Calculated properties

r²SCAN predicts that ferroelectric orthorhombic HfO2 has a volume of 11.1 Å^3/atom. In experiments on HfO2 (P21/c), the volume is 11.53 Å³/atom (diffraction).
PET-OMAD-S (machine-learned potential) predicts that cubic Li3Cd (No. 225) has a volume of 17.7 Å^3/atom.